DFT results

ordered W₀.₅Mo₀.₅S₀.₅Se₁.₅ (Pmm2) | HISS | calculated widest gap near the Fermi level: 1.578 eV | calculated gap between filled and empty levels: 1.578 eV
In₃GaAl₃As₇ (Imm2), neutral vacant As site (Va(As)) (site 6 of 7), 28-atom simulation cell | hybrid DFT (HSE06) | calculated widest gap near the Fermi level: 0.666 eV | calculated gap between filled and empty levels: 0.000 eV
BaO6Br2 (C2/c), neutral Br vacancy, 36-atom cell | r2SCAN+rVV10 (remark: doubtful: it relaxed to a cell whose proportions differ from the given one's by over 8%) | calculated widest gap near the Fermi level: 1.740 eV | calculated gap between filled and empty levels: 1.740 eV
ordered WS₀.₂₅Te₁.₇₅ (Pm) | GW (G0W0 from r2SCAN) | calculated widest gap near the Fermi level: 1.016 eV | calculated gap between filled and empty levels: 1.016 eV
ordered ZnS₀.₃₇₅Te₀.₆₂₅ (Pm), Cu on the Zn site (Cu(Zn)) (site 6 of 8), on 1 of 16 sublattice sites | hybrid DFT (HSE06) | calculated widest gap near the Fermi level: 1.092 eV | calculated gap between filled and empty levels: 0.000 eV
HfSn3O8 (P2) | HISS | calculated widest gap near the Fermi level: 5.201 eV | calculated gap between filled and empty levels: 5.201 eV
delafossite silver indium oxide (R-3m) | hybrid DFT (HSE06) | calculated widest gap near the Fermi level: 1.618 eV | calculated gap between filled and empty levels: 1.618 eV; vs observed: optical gap = 2.1 eV (from a Tauc plot, at an unstated temperature, by diffuse reflectance, on a powder)
ZrI₂Cl (Amm2), F on the Cl site (F(Cl)), doped with 12.5% fluorine | HSE06+D3(BJ) (remark: doubtful) | calculated widest gap near the Fermi level: 0.921 eV | calculated gap between filled and empty levels: 0.921 eV
SrLaAgSe₃ (C2/m), neutral vacant La site (Va(La)), 36-atom simulation cell | hybrid DFT (HSE06) | calculated widest gap near the Fermi level: 1.247 eV | calculated gap between filled and empty levels: 0.000 eV
TlNiGaF₆ (P312) | DD-r2SCANH | calculated widest gap near the Fermi level: 8.278 eV | calculated gap between filled and empty levels: 8.278 eV | largest spin moment on one atom: 1.852 μB
MgLa₂GeO₆ (R-3), Li on the Ge site (Li(Ge)), on 1 of 4 sublattice sites | r2SCAN+rVV10 | calculated widest gap near the Fermi level: 4.301 eV | calculated gap between filled and empty levels: 0.141 eV
In2GaBP4 (Pm), neutral F interstitial, 32-atom cell | hybrid DFT (HSE06) | calculated widest gap near the Fermi level: 1.166 eV | calculated gap between filled and empty levels: 0.000 eV
ordered CdIn₀.₅Al₁.₅O₄ (Cm) | HISS | calculated widest gap near the Fermi level: 3.806 eV | calculated gap between filled and empty levels: 3.806 eV
InGa₆P₇ (R3), neutral vacant Ga site (Va(Ga)) (site 2 of 2), 28-atom simulation cell | DFT (r2SCAN) (remark: doubtful: the moment doesn't fit the electron count, so bands are partly filled on this k-mesh) | calculated widest gap near the Fermi level: 1.361 eV | calculated gap between filled and empty levels: 0.000 eV
Zn2PBr (I-42d) | hybrid DFT (HSE06) | calculated widest gap near the Fermi level: 2.738 eV | calculated gap between filled and empty levels: 2.738 eV
IrPTe (Pca2₁) | hybrid DFT (HSE06) | calculated widest gap near the Fermi level: 1.388 eV | calculated gap between filled and empty levels: 1.388 eV
Y₃Sc₂InN₆ (P-3m1) | DFT (r2SCAN) | calculated widest gap near the Fermi level: 0.854 eV | calculated gap between filled and empty levels: 0.854 eV
Sc5In3N8 (R3m), Ti substituting for In (site 1 of 3), 1 in 9 | hybrid DFT (HSE06) (remark: doubtful: the k-mesh, or the interpolation on it, may be too coarse) | calculated widest gap near the Fermi level: 1.476 eV
calcium orthogermanate (Fddd), Sb on the Ge site (Sb(Ge)), on 1 of 6 sublattice sites | hybrid DFT (HSE06) | calculated widest gap near the Fermi level: 3.218 eV | calculated gap between filled and empty levels: 1.169 eV | net spin moment of the cell: 1 μB | largest spin moment on one atom: 0.247 μB
K2Li3I5 (C2/m), neutral K vacancy, 30-atom cell | DFT-PBEsol | calculated widest gap near the Fermi level: 3.961 eV | calculated gap between filled and empty levels: 0.000 eV
Sn₃GeSi₂ (I-4m2), neutral Sn interstitial (Snᵢ), 30-atom simulation cell | DFT-PBEsol | calculated widest gap near the Fermi level: 0.216 eV | calculated gap between filled and empty levels: 0.216 eV
LaSc₃O₆ (R3), Zr on the La site (Zr(La)), on 1 of 4 sublattice sites | hybrid DFT (HSE06) | calculated widest gap near the Fermi level: 4.370 eV | calculated gap between filled and empty levels: 1.483 eV | net spin moment of the cell: 1 μB | largest spin moment on one atom: 0.496 μB
Cs6Li6Fe6AsS11 (P1) | r2SCAN+rVV10 | calculated widest gap near the Fermi level: 0.523 eV | calculated gap between filled and empty levels: 0.128 eV
Hf2S3Se, Te substituting for Se in a sheet, 1 in 6 | hybrid DFT (HSE06) | calculated widest gap near the Fermi level: 1.535 eV | calculated gap between filled and empty levels: 1.535 eV
vanadyl difluoride (Cc), Al on the vanadium site (Al(V)), on 1 of 8 sublattice sites | hybrid DFT (HSE06) (remark: doubtful) | calculated widest gap near the Fermi level: 2.348 eV
scheelite calcium tungsten oxide | PBE0 | calculated widest gap near the Fermi level: 6.604 eV | calculated gap between filled and empty levels: 6.604 eV
chalcopyrite copper aluminium diselenide, Te on the Cu site (Te(Cu)), on 1 of 8 sublattice sites | DFT (r2SCAN) | calculated widest gap near the Fermi level: 0.485 eV | calculated gap between filled and empty levels: 0.000 eV; vs observed: undoped CuAlSe2 (I-42d): band gap = 2.7 eV
Zr₃GeO₈ (I-42m), Fe on the Ge site (Fe(Ge)), on 1 of 4 sublattice sites | AM05 (remark: doubtful) | calculated widest gap near the Fermi level: 0.977 eV
SrGeBr₄ (C2), Li on the Ge site (Li(Ge)), on 1 of 6 sublattice sites | sX-LDA | calculated widest gap near the Fermi level: 2.693 eV | calculated gap between filled and empty levels: 0.608 eV | net spin moment of the cell: 1 μB | largest spin moment on one atom: 0.244 μB
Ga₂B₃N₅ (Cm), neutral vacant Ga site (Va(Ga)) (site 2 of 2), 30-atom simulation cell | DFT-PBEsol (remark: doubtful: the moment doesn't fit the electron count, so bands are partly filled on this k-mesh) | calculated widest gap near the Fermi level: 3.056 eV | calculated gap between filled and empty levels: 0.000 eV
lutetium pyrosilicate (P2₁/m), P on the O site (P(O)) (site 5 of 5), on 1 of 28 sublattice sites | DFT-PBEsol | calculated widest gap near the Fermi level: 1.792 eV | calculated gap between filled and empty levels: 0.332 eV; vs observed: undoped Lu2Si2O7 (C2/m): optical gap = 7.15 eV (10 K, exciton peak in synchrotron VUV luminescence excitation)
Ga2SSe2 (Imm2) | DSH | calculated widest gap near the Fermi level: 2.878 eV | calculated gap between filled and empty levels: 2.878 eV